DFT results

Q: What does DFT-PBEsol give for Ag2PdBr4 [P4/mmm] (remark: without LO-TO splitting)?
A: The maximum zone-center phonon frequency (no LO-TO splitting) is 272 cm^-1.

Q: What does DFT-PBE give for PbSrTi2O6 [P4/mmm] (in the BaSrTi2O6 lattice) (remark: without LO-TO splitting)?
A: The maximum zone-center phonon frequency (no LO-TO splitting) is 663 cm^-1.

Task: estimate the MACE-MPA-0 (machine-learned potential) result for MgB2TiO6 [R-3] (remark: without LO-TO splitting).
Answer: maximum zone-center phonon frequency (no LO-TO splitting) 1170 cm^-1

Task: estimate the MACE-MPA-0 (machine-learned potential) result for ScAs [Fm-3m] (in the HoAs lattice) (remark: without LO-TO splitting).
Answer: maximum zone-center phonon frequency (no LO-TO splitting) 132 cm^-1

Q: What does DFT-PBE give for SnZnSSe [P3m1] (remark: without LO-TO splitting)?
A: The maximum zone-center phonon frequency (no LO-TO splitting) is 276 cm^-1.

Task: estimate the PET-OMat-S (machine-learned potential) result for RuNiAl2 [P4/mmm] (biaxially strained by -1% in the (001) plane) (remark: without LO-TO splitting).
Answer: maximum zone-center phonon frequency (no LO-TO splitting) 374 cm^-1

Task: estimate the PET-OMat-S (machine-learned potential) result for In2GaAl3N6 [P3m1] (remark: without LO-TO splitting).
Answer: maximum zone-center phonon frequency (no LO-TO splitting) 782 cm^-1

Q: What does MACE-MPA-0 (machine-learned potential) give for WO3 [Pm-3m] (uniaxial [001] strain of -1%) (remark: without LO-TO splitting)?
A: The maximum zone-center phonon frequency (no LO-TO splitting) is 615 cm^-1.

Q: What does DFT (LDA) give for GeBiSbS4 [I-4m2] (remark: without LO-TO splitting)?
A: The maximum zone-center phonon frequency (no LO-TO splitting) is 234 cm^-1.

Q: What does PET-OMat-S (machine-learned potential) give for Y2GeMoS8 [I-4m2] (remark: without LO-TO splitting)?
A: The maximum zone-center phonon frequency (no LO-TO splitting) is 491 cm^-1.

Q: What does DFT (LDA) give for Sb3As [R-3m] (biaxially strained by +3% in the (0001) plane) (remark: without LO-TO splitting)?
A: The maximum zone-center phonon frequency (no LO-TO splitting) is 161 cm^-1.

Task: estimate the PET-OMat-S (machine-learned potential) result for BaSrHf2O6 [Fm-3m] (remark: without LO-TO splitting).
Answer: maximum zone-center phonon frequency (no LO-TO splitting) 814 cm^-1

Task: estimate the PET-OMat-S (machine-learned potential) result for Fe5Co3Ni2 [P4/mmm] (remark: without LO-TO splitting).
Answer: maximum zone-center phonon frequency (no LO-TO splitting) 268 cm^-1

Task: estimate the DFT-PBEsol result for rock-salt ZrN [Fm-3m] (remark: without LO-TO splitting).
Answer: maximum zone-center phonon frequency (no LO-TO splitting) 494 cm^-1

Q: What does rev-vdW-DF2 give for an ultrathin sheet of Hf3S5Se (remark: without LO-TO splitting)?
A: The maximum zone-center phonon frequency (no LO-TO splitting) is 317 cm^-1.

Q: What does MACE-MPA-0 (machine-learned potential) give for CoRu2Si6 [Immm] (remark: without LO-TO splitting)?
A: The maximum zone-center phonon frequency (no LO-TO splitting) is 387 cm^-1.

Q: What does MACE-MPA-0 (machine-learned potential) give for Li2TaNbO6 [Fm-3m] (remark: without LO-TO splitting)?
A: The maximum zone-center phonon frequency (no LO-TO splitting) is 957 cm^-1.

Q: What does DFT-PBEsol give for CoAg [Pm-3m] (remark: without LO-TO splitting)?
A: The maximum zone-center phonon frequency (no LO-TO splitting) is 227 cm^-1.

Task: estimate the MACE-MPA-0+D3(BJ) (machine-learned potential) result for Mg3Zn4O7 [Imm2] (remark: without LO-TO splitting).
Answer: maximum zone-center phonon frequency (no LO-TO splitting) 589 cm^-1

Task: estimate the SevenNet-l3i5 (machine-learned potential) result for Ca2ZrPbO6 [P4/mmm] (remark: without LO-TO splitting).
Answer: maximum zone-center phonon frequency (no LO-TO splitting) 769 cm^-1

Q: What does PBE+D3(BJ) give for Mo4S5Se3 [P3m1] (remark: without LO-TO splitting)?
A: The maximum zone-center phonon frequency (no LO-TO splitting) is 460 cm^-1.

Q: What does PBE+D3(BJ) give for Te-I (uniaxial [1-100] strain of -4.5%) (remark: without LO-TO splitting)?
A: The maximum zone-center phonon frequency (no LO-TO splitting) is 127 cm^-1.
Experimentally, unstrained Te (crystalline tellurium (helical chains), P3121) has a highest zone-centre phonon of 144 cm⁻¹ (Raman spectroscopy).

Q: What does DFT (LDA) give for NaGaF4 [R-3m] (remark: without LO-TO splitting)?
A: The maximum zone-center phonon frequency (no LO-TO splitting) is 593 cm^-1.

Task: estimate the PET-OMat-S (machine-learned potential) result for PbSnGe2 [P-4m2] (remark: without LO-TO splitting).
Answer: maximum zone-center phonon frequency (no LO-TO splitting) 203 cm^-1

Task: estimate the MACE-MPA-0 (machine-learned potential) result for Co2RuSi [Fm-3m] (remark: without LO-TO splitting).
Answer: maximum zone-center phonon frequency (no LO-TO splitting) 220 cm^-1

Task: estimate the PET-OMat-S (machine-learned potential) result for PtCo3Si4 [R3] (remark: without LO-TO splitting).
Answer: maximum zone-center phonon frequency (no LO-TO splitting) 393 cm^-1

Task: estimate the AM05 result for AlCd2 [I4/mmm] (in the AlAu2 lattice) (remark: without LO-TO splitting).
Answer: maximum zone-center phonon frequency (no LO-TO splitting) 281 cm^-1

Task: estimate the DFT-PBEsol result for cubic perovskite SrTiO3 (biaxially strained by +0.8% in the (110) plane) (remark: without LO-TO splitting).
Answer: maximum zone-center phonon frequency (no LO-TO splitting) 530 cm^-1
As measured, unstrained SrTiO3 (cubic perovskite, Pm-3m) has a highest zone-centre phonon of 546 cm⁻¹ (earlier experimental reports).

Task: estimate the MACE-MPA-0 (machine-learned potential) result for Hf4AuAgAl6 [C2/m] (remark: without LO-TO splitting).
Answer: maximum zone-center phonon frequency (no LO-TO splitting) 408 cm^-1

Q: What does DFT-PBE give for GeSi7 [P-4m2] (biaxially strained by -2% in the (001) plane) (remark: without LO-TO splitting)?
A: The maximum zone-center phonon frequency (no LO-TO splitting) is 508 cm^-1.

Q: What does DFT-PBEsol give for a sheet of PbBi2Te4 (remark: without LO-TO splitting)?
A: The maximum zone-center phonon frequency (no LO-TO splitting) is 145 cm^-1.

Task: estimate the PET-MAD-S 1.6 (machine-learned potential) result for RuB2 [Pmmn] (-0.8% uniaxial strain along [100]) (remark: without LO-TO splitting).
Answer: maximum zone-center phonon frequency (no LO-TO splitting) 810 cm^-1